crystal & space group & system & method & remark & result & lab value \\
\hline
(11-20) GaInO3 surface & R3c, #161 & slab thickness = 7.9 Å & PET-OMAD-S+D3(BJ) (machine-learned potential) & - & surface formation energy 1.6 J m-2 & - \\
(110) β-LiPb surface & Pm-3m, #221 & slab thickness = 7.6 Å & PBE & - & average nearest-neighbor distance ⟨dNN⟩ 3.058 angstrom; z_max − z_min of the slab's atomic positions 5.170 angstrom; smallest interatomic separation 3.029 angstrom & - \\
HfTiTa2Si8 & Cm & - & optB88-vdW & doubtful: it includes the strain energy of another functional's geometry & formation energy from the elements -0.3 eV atom⁻¹ & - \\
petříčekite (copper diselenide) & - & (100) surface plane, slab thickness = 15.0 Å & PBEsol & - & DOS within ~0.2 eV of EF 0.444 states/eV per atom & - \\
SnSi3Ge4 & P-43m, #215 & - & PET-MAD-S 1.6 (machine-learned potential) & - & VRH shear modulus G 37.94 GPa; Young's modulus (Voigt–Reuss–Hill average) 96.44 GPa; ΔE_mix vs. F-43m SnGe and F-43m SiGe 42.15 meV atom⁻¹ & - \\
In3GaScAlN6 & Cm, #8 & - & PBEsol & - & conduction-band effective mass 0.18 m0 & - \\
(11-20) HfWN2 surface & P-6m2, #187 & slab thickness = 5.9 Å & PBEsol & doubtful: it includes the strain energy of another functional's geometry & surface formation energy 2.8 J m-2 & - \\
mercury telluride & - & (110)-oriented film, with a thickness of about 14 Å & HSE06@PBE & - & calculated band-gap energy 0.7 eV & - \\
6H-cadmium iodide & P-3m1, #164 & nanosheet, layer number N = 1 & vdW-DF & - & calculated band-gap energy 2.4 eV & CdI2 (P63mc): band gap = 3.2 eV (an indirect gap, at an unstated temperature, by optical absorption, on a single crystal) \\
FeO & P42/mmc & - & PBE & not the ground state & magnetization M 1.0 Bohr magnetons per atom & - \\
In3AlAsSb3 & R3m, #160 & As_In[0] (site 1 of 3), 32-atom simulation cell, with respect to the elemental phases & PBEsol & - & defect formation enthalpy ΔHf 0.1 eV & - \\
silicon nitride & - & (0001)-oriented film, approximately 7 Å thick, with As on the outermost N sites & PBEsol & - & calculated direct gap Eg,dir 1.272 eV & - \\